{"compound": "ordered MgSe0.4Te0.6", "space_group": "C2/m", "system": "strained +1.12% in shear between [100] and [010]", "method": "PBE0", "calculated lowest direct band-gap energy E_dir [eV]": 2.258}
{"compound": "VCoNiSi3", "space_group": "R3m", "method": "PET-OMat-S (machine-learned potential)", "c44 [GPa]": 64.55, "ν_VRH": 0.312, "longitudinal acoustic velocity (polycrystalline average) [km/s]": 6.898, "transverse sound velocity vt of the polycrystalline aggregate [km/s]": 3.606, "Debye temperature from elastic constants [K]": 508.1}
{"compound": "beta-Si3N4", "system": "initialized in the P63 phase", "method": "HSE06@PBE", "calculated lowest direct band-gap energy E_dir [eV]": 5.955, "experiment": "Si3N4 (c (cubic), Fd-3m): band gap 4.8 eV"}
{"compound": "ordered Rb1.5K1.5AgO", "space_group": "P-4m2", "method": "AM05", "ΔHf [eV/atom]": -0.56}
{"compound": "CdZn2Te3", "space_group": "I-4m2", "system": "strained +1.5% in shear between [001] and [110]", "method": "PBEsol", "calculated Eg [eV]": 0.92}
{"compound": "ordered Sn0.125Ge0.125Si0.75O2", "space_group": "C2", "system": "(010) biaxial strain, ε = +2%", "method": "PBE", "remark": "doubtful", "reciprocal of the direction-averaged inverse hole effective mass [m0]": 3.284}
{"compound": "CdSnBr4", "space_group": "C2/m", "method": "LDA", "ΔHf [eV/atom]": -1.09}
{"compound": "LaCrSi2O7", "space_group": "Cmme", "method": "PBE+U", "unit cell dimension a [Å]": 7.982, "lattice parameter b [Å]": 14.18, "c-axis lattice parameter [Å]": 4.557}
{"compound": "Tl4PbTe3", "space_group": "I4/mcm", "system": "+1.5% biaxial strain in the (001) plane", "method": "r²SCAN", "ε⊥ (normal to the (001) plane) [%]": -1.213}
{"compound": "LuCoMnSi2", "space_group": "I-4m2", "method": "SevenNet-0 (machine-learned potential)", "V/N [Å³/atom]": 14.8}
{"compound": "W3ZrGeSi7", "space_group": "I4mm", "method": "PBE", "V/N [Å³/atom]": 14.5}
{"compound": "MnFePtCo5", "space_group": "Pmmm", "system": "-1.2% [001] uniaxial strain", "method": "PBEsol", "remark": "doubtful", "total magnetic moment per atom [μB/atom]": 1.49}
{"compound": "MgAg", "space_group": "R-3m", "method": "LAK", "density of states within about 0.2 eV of the Fermi energy [states/eV per atom]": 0.271, "mean magnitude of the group velocity on the Fermi surface [10⁵ m/s]": 12.73}
{"compound": "fcc Pd", "method": "WC", "density of states within about 0.2 eV of the Fermi energy [states/eV per atom]": 2.138, "mean magnitude of the group velocity on the Fermi surface [10⁵ m/s]": 2.885, "shear modulus (VRH average) [GPa]": 55.49, "aggregate Young's modulus Y (VRH) [GPa]": 153.2, "c11 [GPa]": 253.1, "c12 [GPa]": 192.6, "experiment": "shear modulus 44 GPa (ultrasonic pulse-echo overlap), Young's modulus 123 GPa (fcc), C11 227.1 GPa (single crystal, 300 K), C12 176 GPa (single crystal, 300 K)"}
{"compound": "ordered In0.5Sc0.5N", "space_group": "P3m1", "method": "PBEsol", "static dielectric constant ε0": 13.0}
{"compound": "SrPbTiSnO6", "space_group": "P42/mmc", "method": "PBE", "conduction-band effective mass [m0]": 0.37}